Computed values

Q: What does r2SCAN+rVV10 give for HfTi$_7$N$_8$ (Fm$\bar{3}$m)?
A: The bulk modulus B is 296 GPa.

Task: estimate the r2SCAN+rVV10 result for Cr7(PO4)6 (P-1) (remark: the magnetic order is undecided).
Answer: maximum atomic magnetic moment μ$_{max}$ 3.07 μ_B, μ_0M_s 0.12 T and energetic preference for ferromagnetism over the lowest-lying alternative ordering -28 meV per magnetic atom

Task: estimate the r2SCAN+rVV10 result for Zr5Sn3C (P63/mcm).
Answer: magnetic moment per atom 0.0 Bohr magnetons per atom

Task: estimate the r²SCAN result for the (001) surface of BaCo2Si2 (I4/mmm) (no spin).
Answer: work function φ 1.7 eV

Task: estimate the GGA-PBEsol result for the (10-12) surface of Ti2GaO (P63/mmc).
Answer: work function φ 3.4 eV

Experimentally, InN (P63mc) has a band gap of 0.7 eV (approximate).
Q: What does HSE give for rocksalt InN?
A: The calculated energy gap is 1.0 eV.

In the lab, TaB2 (P6/mmm) shows a volume of 8.81 Å³/atom (diffraction).
Q: What does r²SCAN give for AlB2-type TaB$_2$ (P6/mmm) (spin-paired calculation)?
A: The atomic volume is 9 A^3/atom.

Task: estimate the r²SCAN result for La$_2$Pd$_2$Ga (P4/mbm).
Answer: calculated energy gap 0.0 eV

Q: What does the study of doping limits (r2SCAN, against HSE06's band edges) give for ilmenite-type MgSnO3 (R-3)?
A: The n-type pinning energy below the CBM is 0.12 eV and the p-type Fermi level limit above E$_v$ is 2.02 eV.

Q: What does HSE give for GaGeO3 (C2/c)?
A: The calculated energy gap is 3.4 eV.

Task: estimate the HSE result for MgMoN$_2$ (P6$_3$/mmc).
Answer: HSE06 bulk modulus 276 GPa, HSE06 shear modulus G 210 GPa and Young's modulus calculated with HSE06 503 GPa

Task: estimate the the study of doping limits (r2SCAN, against HSE06's band edges) result for Nb$_2$O$_2$(Se$_2$O$_5$)(SeO$_3$)$_2$ (Pc).
Answer: n-type pinning energy below the CBM 0.95 eV

Q: What does r²SCAN give for InSbO$_4$ (Cmmm)?
A: The bulk modulus B is 186 GPa.

Task: estimate the r²SCAN result for Ta$_4$Tc (I4/m).
Answer: calculated density 15.88 g/cm3, energy above the convex hull of competing phases 17 meV atom⁻¹, E$_{coh}$ 7.87 eV/atom and D(E$_F$) 0.76 per eV per atom

Q: What does r²SCAN give for the (11$\bar{2}$0) facet of RbSr(CO$_3$)F (P$\bar{6}$m2)?
A: The surface energy γ is 0.5 J m⁻².

Task: estimate the r²SCAN result for the (101) facet of SrCa$_2$Ti$_2$O$_7$ (I4/mmm).
Answer: surface energy γ 1.1 J m⁻²